crystal	symmetry	case	measured	functional	remark	result
UCu2P2	P-3m1	-	ordered moment = 2 μB (for U)	r²SCAN	-	DOS within ~0.2 eV of EF 0.336 states/eV per atom; spin polarization near the Fermi level 95.08 %; max. atomic spin moment ms 2.053 Bohr magnetons
Ni2Pd2Cu	Cmcm	-	-	BEEF-vdW	-	atomic volume 13.3 A^3/atom
Ba3Sr2Ca	Cmmm	-	-	PET-OMAD-S (machine-learned potential)	without LO-TO splitting	highest Γ-point phonon frequency 121 1/cm
NbZnGa	P4/nmm	(100) face, 9.2 Å thick layer	-	HISS	-	DOS within ~0.2 eV of EF 0.435 states/eV per atom
CoPtNi2Si5	P3m1	(11-20) face, 3.7 Å thick layer	-	r²SCAN+rVV10	-	DOS within ~0.2 eV of EF 0.313 states/eV per atom; spin polarization near the Fermi level -6.07 %; max. atomic spin moment ms 1.585 Bohr magnetons
Ba2LiAg3In2Ge2	Pmm2	-	-	SCAN	-	DOS within ~0.4 eV of EF 0.523 states/eV per atom
RbLiCd3O4	Cm	(010) surface, 5.5 Å film	-	MACE-MPA-0+D3(BJ) (machine-learned potential)	-	surface energy γ 0.94 J/m²
Be17Ta2	R-3m	neutral beryllium vacancy (V_Be) (12-fold site), tantalum-rich, 38 atoms/cell	-	HSE06	doubtful: it includes the strain energy of another functional's geometry	E_form 1.62 eV
RuCo2Cu	I-4m2	neutral ruthenium-on-copper antisite defect (Ru_Cu), vs. pure elements, 36 atoms/cell	-	r²SCAN+rVV10	-	E_form 0.58 eV
ScInAl	P-6m2	-	-	PBEsol	-	formation enthalpy -0.39 eV per atom
Au6Ag5Ge	Immm	(001) face, 6.1 Å thick layer	-	r²SCAN+SOC	-	DOS within ~0.2 eV of EF 0.299 states/eV per atom
ZrTi2Te4	C2/m	-	-	r²SCAN	-	atomic volume 25.7 A^3/atom